crystal & symmetry & system & theory & remark & result & experimental value \\
\hline
NaTlSSe & I212121 & - & r2SCAN0 & - & computed band gap 2.58 eV & - \\
BeCdSi2As4 & I-4 & uniaxially strained by -0.75% along [001] & TPSSh & - & computed minimum vertical band gap 1.788 eV; strain energy 0.312 meV per atom; uniaxial stress σ (positive in tension) -0.586 GPa & - \\
Pb2CdSTe2 & P-3m1 & - & PET-OMat-S (machine-learned potential) & - & isotropic shear modulus μ (Hill approximation) 14.69 GPa; aggregate Young's modulus Y (VRH) 39.61 GPa; elastic constant C11 63.12 GPa; elastic constant C12 35.91 GPa; elastic constant C13 33.33 GPa; elastic constant C33 60.67 GPa & - \\
ZrAgZnIn & Cmm2 & - & SOGGA & - & DOS near E_F (about ±0.4 eV) 0.456 states/eV per atom & - \\
B2AsP & P-4m2 & - & LDA & - & average volume per atom 12.3 Å3/atom & - \\
B4N3P & Cm & - & r²SCAN & - & average electron effective mass 0.36 m_e & - \\
Ti2WIn & P4/mmm & - & r²SCAN & - & phonon-limited in-plane resistivity ρ_ab at 300 K 32.09 micro-ohm cm; phonon-limited resistivity along the c axis at 300 K 35.86 micro-ohm cm; electron-phonon interaction constant lambda 0.447; conduction-electron mean free path at 300 K 5.459 nm & - \\
SrCu2SiS3Se & P1 & (001) biaxial strain, ε = +1.6% & r²SCAN & - & average volume per atom 21.7 Å3/atom & - \\
GaAl3P2Bi2 & R3m & +1.5% biaxial strain in (0001), no Poisson relaxation & r²SCAN & without LO-TO splitting & highest Γ-point phonon frequency 420 cm⁻¹ & - \\
KRbLaSbSe4 & P2/m & - & r²SCAN & - & heat of formation -1.42 eV/atom & - \\
CrB-type VB & Cmcm & - & HSE06 & - & average volume per atom 8.8 Å3/atom & volume 9.16 Å³/atom (295 K, diffraction) \\
Ga3P2Sb & P3m1 & - & PBEsol & - & average volume per atom 22.8 Å3/atom & - \\
In2B5N6P & R3m & fixed Ga2B5N6P cell & rev-vdW-DF2 & - & DOS near E_F (about ±0.4 eV) 0.152 states/eV per atom & - \\
ScSbSe3 & P21/m & - & r²SCAN & - & Debye temperature from elastic constants 187.9 K & - \\
ScTa2Al4 & I4/mmm & - & HSE06 & - & elastic constant C33 292.9 GPa; elastic constant C44 90.85 GPa; Poisson's ratio (Voigt–Reuss–Hill average) 0.215; isotropic aggregate V_P 6.097 km s⁻¹; polycrystalline transverse sound velocity 3.672 km s⁻¹; Debye temperature from elastic constants 464.4 K & - \\
RuAgZnSn & F-43m & - & MACE-MPA-0 (machine-learned potential) & - & bulk modulus B 115 GPa & - \\